Calculations on LiGaRh$_{4}$O$_{8}$ (F$\bar{4}$3m) with DFT-r2SCAN yield a theoretical band gap of 1.2 eV.
Calculations on Na$_{4}$CdP$_{2}$ (R$\bar{3}$m) with DFT-r2SCAN yield a net moment of 0.0 μB/atom.
With DFT-r2SCAN, we obtain for MnRhIr2Si2 (Pmn21) a shear modulus of 70 GPa and a Young's modulus of 188 GPa.
With DFT-r2SCAN, we obtain for NbW$_{7}$O$_{24}$ (P1) a volume of 14 Å³/atom.
Calculations on V$_{3}$Ni$_{12}$Rh$_{8}$B$_{6}$ (Fm$\bar{3}$m) with DFT-r2SCAN yield a theoretical band gap of 0.0 eV.
In experiments on KBr (Fm-3m), the density is 2.75 g/cm³ (NaCl type, 293 K, X-ray) and the cohesive energy is 3.05 eV per atom. With DFT-PBE, we obtain for B1 KBr a density of 2.62 g/cm³, an energy above competing phases of -1153 meV/atom and a cohesive energy of 2.89 eV/atom.
Calculations on Ce4AuN4Br3 (P4mm, no. 99) with DFT-r2SCAN yield a shear modulus of 29 GPa and a Young's modulus of 71 GPa.
With DFT-r2SCAN, we obtain for LiCaBO$_{3}$ (P$\bar{6}$2m) a net moment of 0.0 μB/atom.
With r²SCAN+rVV10, we obtain for Cs$_{2}$CaCl$_{4}$ (Pbam) a volume of 35 Å³/atom.
Calculations on HfNiSi (P$\bar{6}$2m) with DFT-r2SCAN yield a volume of 14 Å³/atom.
In experiments on KBF4 (Pnma), the formation enthalpy is -1882 kJ/mol, or -3.251 eV/atom (298.15 K, National Bureau of Standards critical evaluation of thermochemical measurements). Calculations on KBF4 (R3m) with DFT-PBE yield an energy of formation of -3.0 eV/atom.
Calculations on BaAg$_{2}$(CN)$_{4}$ (I4/mmm) (compare: mixture) with DFT-PBEsol yield a band gap in PBEsol of 1.27 eV.
Calculations on Ba2Mg(BO3)2 (R-3m) with G₀W₀@r²SCAN (with r²SCAN's spin-orbit coupling added) yield a theoretical least direct gap by G0W0 with spin-orbit coupling of 7.67 eV and a theoretical excess of the least direct gap over the band gap by G0W0 with spin-orbit coupling of 0.00 eV.
With DFT-HSE06, we obtain for CsLaHf$_{2}$S$_{6}$ (C2/m) a theoretical least direct gap of 3.19 eV.
Calculations on V$_{3}$Cr$_{2}$Al$_{2}$C$_{3}$ (R$\bar{3}$m) with DFT-r2SCAN yield an energy of formation of -0.4 eV/atom.
Calculations on KInBr2 (Pnma) with r²SCAN+rVV10 yield a volume of 33 Å³/atom.
As measured, LaPb3 (Pm-3m) has a band gap of 0 eV (Cu3Au type, a metal, no gap). With DFT-r2SCAN, we obtain for L12 LaPb$_{3}$ a theoretical band gap of 0.0 eV.
Calculations on KLiOs2O6 (R3) with DFT-r2SCAN yield an energy of formation of -1.4 eV/atom.
Calculations on LaMnFeS4 (P4/nbm) with DFT-r2SCAN yield a net moment of 0.0 μB/atom.
With DFT-r2SCAN, we obtain for NiCoSe$_{2}$ (Cm) a largest atomic moment of 2.20 μB, a magnetisation of 0.00 T, a size of the spin polarisation at Fermi level of 0.0 % and a lead of parallel spins over the best other order of -161 meV per magnetic atom.
Calculations on HgBrCl (P2$_{1}$/c) with r²SCAN+rVV10 yield an energy of formation of -0.7 eV/atom.
With DFT-r2SCAN, we obtain for La$_{6}$Mn$_{4}$P$_{4}$O$_{7}$ (R$\bar{3}$m) a volume of 18 Å³/atom.
With DFT-r2SCAN, we obtain for MnRhSb (F$\bar{4}$3m) a density of 8.18 g/cm³, an energy above competing phases of 27 meV/atom, a cohesive energy of 4.20 eV/atom and a states at Fermi level of 0.58 per eV per atom.
Calculations on LiMnNiGe (F$\bar{4}$3m) (partner: GaAs(110), face: (1 1 0)) with a learned potential, on a structure that it relaxed and DFT didn't yield a work of adhesion to GaAs(110) by a learned potential, on a structure that it relaxed and DFT didn't of 1.57 J/m², a wetting ratio with GaAs(110) by a learned potential, on a structure that it relaxed and DFT didn't of 0.60 and an energy of the interface with GaAs(110) by a learned potential, on a structure that it relaxed and DFT didn't of 0.61 J/m².
With DFT-HSE06, we obtain for Cd$_{3}$SeO$_{6}$ (R3) a theoretical least direct gap of 1.93 eV.
With r²SCAN+rVV10, we obtain for Tl$_{4}$TeO$_{5}$ (P$\bar{1}$) a volume of 18 Å³/atom.
Calculations on CsCuWSe$_{4}$ (P4/n) with DFT-HSE06 yield a theoretical band gap of 1.9 eV.
Calculations on RbIn$_{2}$NbSe$_{6}$ (P1) with r²SCAN+rVV10 yield an energy of formation of -0.8 eV/atom.
With DFT-r2SCAN, we obtain for ordered SrHf$_{0.5}$Ti$_{0.5}$O$_{3}$ (P4cc) a density of 6.41 g/cm³, an energy above competing phases of 18 meV/atom and a cohesive energy of 6.70 eV/atom.
Calculations on ZrH$_{3}$ (Pm$\bar{3}$n) with DFT-r2SCAN yield a theoretical band gap of 0.0 eV.
Calculations on NiMnAl$_{2}$O$_{6}$ (R3) with r²SCAN+U yield a density of 4.87 g/cm³ and an energy above competing phases of 18 meV/atom.
Calculations on Ni7B3 (P63mc) with DFT-PBE yield a net moment of 0.0 μB/atom.